Calculated properties

At the r2SCAN meta-GGA level, orthorhombic Ba2Ag5Al5 in Amm2 shows a mean atomic volume of 22.1 Å3/atom.
At the r2SCAN meta-GGA level, triclinic Sr4CoIr3O12 in P-1 shows a mean atomic volume of 12.2 Å3/atom.
According to rev-vdW-DF2, rhombohedral YBiTe3 in R3m has a mean atomic volume of 34.3 Å3/atom.
According to r²SCAN+U, tetragonal Fe2Ge3O8 in P4_32_12 has a mean atomic volume of 11.0 Å3/atom.
According to r²SCAN+rVV10, trigonal Ca6N3HCl2 in P-3m1 has a mean atomic volume of 17.7 Å3/atom.
According to r²SCAN+rVV10, orthorhombic Ni8Zn in Immm has a mean atomic volume of 10.6 Å3/atom.
At the r2SCAN meta-GGA level, orthorhombic Fe2Pt3Al in Cmmm shows a mean atomic volume of 14.1 Å3/atom.
According to r2SCAN meta-GGA, trigonal Hf2IrN2 in P-3m1 has a mean atomic volume of 14.7 Å3/atom.
At the r²SCAN+rVV10 level, Ag4TeS5 in P1 shows a mean atomic volume of 21.3 Å3/atom.
According to r²SCAN+rVV10, monoclinic Hf3C2O in C2/m has a mean atomic volume of 12.2 Å3/atom.
According to r2SCAN meta-GGA, orthorhombic LiV2N3 in Cmcm has a mean atomic volume of 10.1 Å3/atom.
According to r2SCAN meta-GGA, Mn3GaVSe8 in R3m has a mean atomic volume of 22.3 Å3/atom.
According to r2SCAN meta-GGA, 1H-CaAlSi (non-spin-polarized) has a mean atomic volume of 22.3 Å3/atom.
According to r²SCAN+rVV10, RbHf4S8 in R-3m has a mean atomic volume of 28.1 Å3/atom.
Experimentally, RbAg2SbS4 (P3221) has a volume of 26.49 Å³/atom (diffraction). At the r2SCAN meta-GGA level, trigonal RbAg2SbS4 in P3_221 shows a mean atomic volume of 26.9 Å3/atom.
According to r2SCAN meta-GGA, Mo16Ni31Sn in Fmm2 has a mean atomic volume of 12.2 Å3/atom.